First-principles data

GaIn$_{2}$Co$_{6}$Cr$_{3}$ (Immm) by r²SCAN => density ρ 8.941 g/cm³, mean distance to the closest neighbouring atom 2.478 Å, cell length a 4.124 Å, b 5.880 Å, unit-cell edge length c 12.39 Å, average distance from In to its 8 nearest neighbors 2.574 Å
WTa2Al (P42/mmc) by r²SCAN => density ρ 14.32 g/cm³, mean distance to the closest neighbouring atom 2.616 Å, cell length a 5.093 Å, unit-cell edge length c 5.123 Å, mean distance d$_{avg}$ of the 14 nearest atoms from the Ta site 2.967 Å
Sn$_{3}$Pd$_{6}$Sr$_{2}$Ba (C2/m) by PBEsol => density ρ 7.554 g/cm³, mean distance to the closest neighbouring atom 2.790 Å, cell length a 7.936 Å, b 13.78 Å, unit-cell edge length c 5.883 Å, angle β between the conventional lattice vectors a and c 116.7 degrees
PtSr$_{2}$O$_{4}$ (Cmmm) by r²SCAN => density ρ 6.128 g/cm³, mean distance to the closest neighbouring atom 2.193 Å, cell length a 7.358 Å, b 9.628 Å, unit-cell edge length c 3.322 Å, mean distance d$_{avg}$ of the 6 nearest atoms from the Sr site 2.492 Å
PbCa$_{3}$O$_{5}$ (P$\bar{4}$3m) by r²SCAN => density ρ 4.606 g/cm³, mean distance to the closest neighbouring atom 2.211 Å, cell length a 5.276 Å, mean distance d$_{avg}$ of the 4 nearest atoms from the Pb site 2.053 Å
IrZrLiGe (F$\bar{4}$3m) by r²SCAN => density ρ 9.879 g/cm³, mean distance to the closest neighbouring atom 2.706 Å, cell length a 6.249 Å, mean distance d$_{avg}$ of the 8 nearest atoms from the Ge site 2.706 Å
Ca$_{3}$SeTe$_{2}$ (P$\bar{3}$m1) by r²SCAN => density ρ 4.138 g/cm³, mean distance to the closest neighbouring atom 3.099 Å, cell length a 4.409 Å, unit-cell edge length c 10.83 Å, mean distance d$_{avg}$ of the 6 nearest atoms from the Ca site 3.122 Å
ordered In$_{0.75}$Al$_{0.25}$Sb$_{0.25}$As$_{0.75}$ (Pmm2) by r²SCAN => density ρ 5.212 g/cm³, mean distance to the closest neighbouring atom 2.578 Å, cell length a 4.336 Å, b 8.623 Å, unit-cell edge length c 6.118 Å, mean distance d$_{avg}$ of the 4 nearest atoms from the As site 2.624 Å
MgIn2Se4 (P-42m) by r²SCAN => density ρ 4.714 g/cm³, mean distance to the closest neighbouring atom 2.589 Å, cell length a 5.817 Å, unit-cell edge length c 5.932 Å, mean distance d$_{avg}$ of the 4 nearest atoms from the In site 2.608 Å
CdCl$_{3}$ (C2) by PBEsol => density ρ 2.842 g/cm³, mean distance to the closest neighbouring atom 2.391 Å, mean distance d$_{avg}$ of the 2 nearest atoms from the Cl site 2.406 Å
Ce3Ni2O6 (I4/mmm) by PBEsol => density ρ 7.746 g/cm³, mean distance to the closest neighbouring atom 2.121 Å, cell length a 3.854 Å, unit-cell edge length c 18.29 Å, average distance from the Ce site to its first coordination shell 2.401 Å
Sn2HfO4 (P42/mbc) by r²SCAN => density ρ 6.615 g/cm³, mean distance to the closest neighbouring atom 2.103 Å, cell length a 8.765 Å, unit-cell edge length c 6.273 Å, mean distance d$_{avg}$ of the 6 nearest atoms from the Hf site 2.092 Å
AlSc3Ru2 (P4/mmm) by r²SCAN => density ρ 5.787 g/cm³, mean distance to the closest neighbouring atom 2.773 Å, cell length a 3.264 Å, unit-cell edge length c 9.805 Å, mean distance d$_{avg}$ of the 12 nearest atoms from the Al site 3.057 Å
Sn4PbGeSi2 (Cm) by r²SCAN => density ρ 5.619 g/cm³, mean distance to the closest neighbouring atom 2.598 Å, cell length a 14.56 Å, b 4.354 Å, unit-cell edge length c 7.674 Å, angle β between the conventional lattice vectors a and c 99.89 degrees
Al$_{4}$In$_{2}$AsP$_{3}$Sb$_{2}$ (C2) by HSE06 => density ρ 4.111 g/cm³, mean distance to the closest neighbouring atom 2.480 Å, cell length a 5.862 Å, b 17.61 Å, unit-cell edge length c 5.862 Å, angle β between the conventional lattice vectors a and c 90.45 degrees
Cu$_{3}$PtHg$_{2}$ (P$\bar{3}$m1) by r²SCAN => density ρ 14.46 g/cm³, mean distance to the closest neighbouring atom 2.658 Å, cell length a 4.389 Å, unit-cell edge length c 5.417 Å, mean distance d$_{avg}$ of the 14 nearest atoms from the Pt site 2.853 Å
Be$_{4}$S$_{3}$O (Amm2) by HSE06 => density ρ 2.415 g/cm³, mean distance to the closest neighbouring atom 1.884 Å, cell length a 3.271 Å, b 8.103 Å, unit-cell edge length c 7.692 Å, average distance from O to its 4 nearest neighbors 1.774 Å
Ru$_{3}$TiC$_{2}$N$_{2}$ (I4/mmm) by r²SCAN => density ρ 8.514 g/cm³, mean distance to the closest neighbouring atom 2.121 Å, cell length a 4.242 Å, unit-cell edge length c 8.738 Å, mean distance d$_{avg}$ of the 6 nearest atoms from the Ru site 2.137 Å
NbWS3Te (P3m1) by rVV10 => density ρ 6.583 g/cm³, mean distance to the closest neighbouring atom 2.530 Å, cell length a 3.392 Å, unit-cell edge length c 12.67 Å, mean distance d$_{avg}$ of the 3 nearest atoms from the W site 2.448 Å
InSb, +1% [110] uniaxial strain by r²SCAN => density ρ 5.551 g/cm³, mean distance to the closest neighbouring atom 2.840 Å, shortest In–neighbor distance in the first coordination shell 2.840 Å, maximum first-shell bond length around indium 2.847 Å, average lateral strain -0.256 % [lab value: unstrained InSb (F-43m): density 5.78 g/cm³ (300 K)]
Ta$_{2}$O$_{3}$ (C2/c) by PBEsol => density ρ 12.21 g/cm³, mean distance to the closest neighbouring atom 2.070 Å, cell length a 9.301 Å, b 5.233 Å, unit-cell edge length c 5.120 Å, angle β between the conventional lattice vectors a and c 116.5 degrees
anti-rutile Ti$_{2}$N by r²SCAN => density ρ 4.950 g/cm³, mean distance to the closest neighbouring atom 2.072 Å, cell length a 4.935 Å, unit-cell edge length c 3.023 Å, average distance from Ti to its 3 nearest neighbors 2.072 Å [lab value: density 4.913 g/cm³ (X-ray density), a = 4.945, c = 3.034 Å (diffraction)]
FrScO2 (I-42d) by PBEsol => density ρ 5.971 g/cm³, mean distance to the closest neighbouring atom 2.268 Å, cell length a 6.163 Å, unit-cell edge length c 8.785 Å, mean distance d$_{avg}$ of the 4 nearest atoms from the Sc site 1.974 Å
Hg4CdS3Se2 (I4mm) by r²SCAN => density ρ 8.830 g/cm³, mean distance to the closest neighbouring atom 2.722 Å, cell length a 3.972 Å, unit-cell edge length c 27.87 Å, mean distance d$_{avg}$ of the 6 nearest atoms from the Hg site 2.800 Å
Y$_{4}$GaN$_{5}$ (Imm2) by r²SCAN => density ρ 4.918 g/cm³, mean distance to the closest neighbouring atom 2.156 Å, cell length a 3.637 Å, b 18.48 Å, unit-cell edge length c 4.977 Å, mean distance d$_{avg}$ of the 4 nearest atoms from the Y site 2.263 Å
PtPO2F6 (Cmmm) by r2SCAN+D3(BJ) => density ρ 4.867 g/cm³, mean distance to the closest neighbouring atom 1.762 Å, cell length a 5.772 Å, unit-cell edge length c 5.706 Å, mean distance d$_{avg}$ of the 2 nearest atoms from the P site 1.442 Å
ordered K$_{0.5}$Na$_{0.5}$BaBr$_{3}$ (R3) by HSE06 => density ρ 3.363 g/cm³, mean distance to the closest neighbouring atom 3.108 Å, cell length a 8.079 Å, unit-cell edge length c 21.39 Å, mean distance d$_{avg}$ of the 6 nearest atoms from the Ba site 3.232 Å
SnAg$_{2}$CuTe$_{4}$ (I$\bar{4}$2m) by r²SCAN => density ρ 6.105 g/cm³, mean distance to the closest neighbouring atom 2.645 Å, cell length a 6.146 Å, unit-cell edge length c 13.08 Å, mean distance d$_{avg}$ of the 4 nearest atoms from the Cu site 2.567 Å
Sn2CSi (P-6m2) by r²SCAN => density ρ 5.345 g/cm³, mean distance to the closest neighbouring atom 2.266 Å, cell length a 3.903 Å, unit-cell edge length c 13.07 Å, mean distance d$_{avg}$ of the 4 nearest atoms from the C site 2.309 Å
Au$_{2}$ScMg (Fm$\bar{3}$m) by r²SCAN => density ρ 10.46 g/cm³, mean distance to the closest neighbouring atom 2.879 Å, cell length a 6.650 Å, mean distance d$_{avg}$ of the 8 nearest atoms from the Au site 2.879 Å
Ga2In5As2Sb5 (R3m) by r²SCAN => density ρ 5.549 g/cm³, mean distance to the closest neighbouring atom 2.677 Å, cell length a 4.464 Å, unit-cell edge length c 76.61 Å, mean distance d$_{avg}$ of the 4 nearest atoms from the In site 2.762 Å
TiWSiGe$_{3}$ (Amm2) by r²SCAN => density ρ 8.838 g/cm³, mean distance to the closest neighbouring atom 2.684 Å, cell length a 4.656 Å, b 4.687 Å, unit-cell edge length c 8.226 Å, mean distance d$_{avg}$ of the 10 nearest atoms from the Ti site 2.709 Å